{"formula": "K3AgU2S6", "sg": "C2/m", "xc": "HSE", "computed least direct gap [eV]": 2.26}
{"formula": "Ba3Np2PuO9", "sg": "C2/m", "xc": "HSE", "computed least direct gap [eV]": 2.85}
{"formula": "Na10Se4S", "sg": "I4/m", "xc": "HSE", "computed least direct gap [eV]": 3.13, "computed band gap with spin-orbit coupling [eV]": 3.02, "computed least direct gap with spin-orbit coupling [eV]": 3.02}
{"formula": "GdBN2", "sg": "R-3c", "xc": "r²SCAN", "computed least direct gap [eV]": 2.71}
{"formula": "Na2PSe2S", "sg": "C2/m", "xc": "r2SCAN+rVV10", "computed least direct gap [eV]": 2.61}
{"formula": "C12H16N6O6", "sg": "P2_1/c", "xc": "HSE", "computed least direct gap [eV]": 3.05, "computed band gap with spin-orbit coupling [eV]": 3.05}
{"formula": "Pr2Zr2O7", "sg": "Fd-3m", "xc": "GW (G0W0@r2SCAN)", "remark": "4f levels left out", "computed least direct gap [eV]": 5.81, "quasiparticle weight at valence top": 0.77, "quasiparticle weight at conduction bottom": 0.82}
{"formula": "BaNi3(P2O7)2", "sg": "P21/c", "xc": "HSE", "computed least direct gap [eV]": 5.38}
{"formula": "Sr3RuN3", "sg": "Cmcm", "xc": "HSE", "computed least direct gap [eV]": 0.93}
{"formula": "Tl2Zn(SeO4)2·6H2O", "sg": "P21/c", "xc": "r²SCAN", "computed least direct gap [eV]": 4.50, "computed band gap with spin-orbit coupling [eV]": 4.36}
{"formula": "SrPb2As2", "sg": "R-3m", "xc": "HSE", "computed least direct gap [eV]": 0.07, "computed band gap with spin-orbit coupling [eV]": 0.14, "computed least direct gap with spin-orbit coupling [eV]": 0.17}
{"formula": "RaSr3Br8", "sg": "I4/mmm", "xc": "HSE", "computed least direct gap [eV]": 5.32, "computed band gap with spin-orbit coupling [eV]": 5.30, "computed least direct gap with spin-orbit coupling [eV]": 5.30}
{"formula": "Cs6ZnCl8", "sg": "R-3", "xc": "HSE", "computed least direct gap [eV]": 5.84, "computed band gap with spin-orbit coupling [eV]": 5.73}
{"formula": "Ag3Sc3ZrTe8", "sg": "R-3m", "xc": "HSE", "computed least direct gap [eV]": 0.91, "computed band gap with spin-orbit coupling [eV]": 0.31, "computed least direct gap with spin-orbit coupling [eV]": 0.59}
{"formula": "K2CoBr5", "sg": "I4mm", "xc": "HSE", "computed least direct gap [eV]": 0.63}
{"formula": "CsNBr", "sg": "P-3m1", "xc": "HSE", "computed least direct gap [eV]": 5.45, "computed band gap with spin-orbit coupling [eV]": 5.20, "computed least direct gap with spin-orbit coupling [eV]": 5.33}
{"formula": "C14H24N6Rb2", "sg": "P-1", "xc": "r2SCAN+rVV10", "computed least direct gap [eV]": 0.78}
{"formula": "ThSn2O6", "sg": "C2/m", "xc": "HSE", "computed least direct gap [eV]": 4.60, "computed band gap with spin-orbit coupling [eV]": 4.39, "computed least direct gap with spin-orbit coupling [eV]": 4.39}
{"formula": "YFeF6", "sg": "Fm-3m", "xc": "HSE", "computed least direct gap [eV]": 5.70}
{"formula": "VW2Te2Se4", "sg": "P3m1", "xc": "HSE", "computed least direct gap [eV]": 0.76}
{"formula": "GaSnO2F", "sg": "P4mm", "xc": "r²SCAN", "computed least direct gap [eV]": 3.24, "computed band gap with spin-orbit coupling [eV]": 2.57}
{"formula": "SnTeO4", "sg": "Pnc2", "xc": "HSE", "computed least direct gap [eV]": 3.12, "computed band gap with spin-orbit coupling [eV]": 2.89, "computed least direct gap with spin-orbit coupling [eV]": 3.08}
{"formula": "CoThF6", "sg": "R-3", "xc": "HSE", "computed least direct gap [eV]": 5.22, "computed band gap with spin-orbit coupling [eV]": 5.19}
{"formula": "Sr2WO5", "sg": "Pnma", "xc": "GW (G0W0@r2SCAN)", "computed least direct gap [eV]": 4.90, "quasiparticle weight at valence top": 0.76, "quasiparticle weight at conduction bottom": 0.80, "computed band gap with spin-orbit coupling [eV]": 4.86, "computed least direct gap with spin-orbit coupling [eV]": 4.87, "observed": "Sr2WO5 (Pna21): band gap = 4.0 eV (powder, UV-vis diffuse reflectance)"}
{"formula": "Rb2EuGaSi4O12", "sg": "C2/c", "xc": "HSE", "computed least direct gap [eV]": 3.65}
{"formula": "InAlSe3", "sg": "Cmc2_1", "xc": "HSE", "computed least direct gap [eV]": 2.09, "computed band gap with spin-orbit coupling [eV]": 1.95}
{"formula": "Li6Si2O7", "sg": "P-421m", "xc": "HSE", "computed least direct gap [eV]": 6.91, "computed band gap with spin-orbit coupling [eV]": 6.71}
{"formula": "MgMnIn4S8", "sg": "R3m", "xc": "HSE", "computed least direct gap [eV]": 1.09}
{"formula": "Tl3UNp2S6", "sg": "C2/m", "xc": "r2SCAN+rVV10", "computed least direct gap [eV]": 0.48}
{"formula": "Rb2CaMnBr6", "sg": "R-3", "xc": "HSE", "computed least direct gap [eV]": 5.22}
{"formula": "Sr6S5", "sg": "C2/m", "xc": "HSE", "computed least direct gap [eV]": 0.78, "computed band gap with spin-orbit coupling [eV]": 0.71}
{"formula": "Ba3Se2S", "sg": "P-3m1", "xc": "HSE", "computed least direct gap [eV]": 3.07, "computed band gap with spin-orbit coupling [eV]": 2.73, "computed least direct gap with spin-orbit coupling [eV]": 2.93}